First-principles data

Within r2SCAN, Ti2SiC MAX phase is found to have an E_form of -0.9 eV atom⁻¹.
Within r2SCAN, Ti2Pd2Pt (Cmcm) is found to have an E_form of -0.8 eV atom⁻¹.
Within r2SCAN, matlockite-type samarium oxychloride is found to have an E_form of -3.4 eV atom⁻¹. Measurements on SmOCl (P4/nmm) find a formation enthalpy of -994.9 kJ/mol (powder, average of published experimental values).
Within r2SCAN, YHf2Au7 (P4/mmm) is found to have an E_form of -0.6 eV atom⁻¹.